* tetragonal PbTiO3 [P4mm]: r²SCAN atomic volume 12.9 A^3/atom; vs experiment: volume = 12.68 Å³/atom (298 K, diffraction)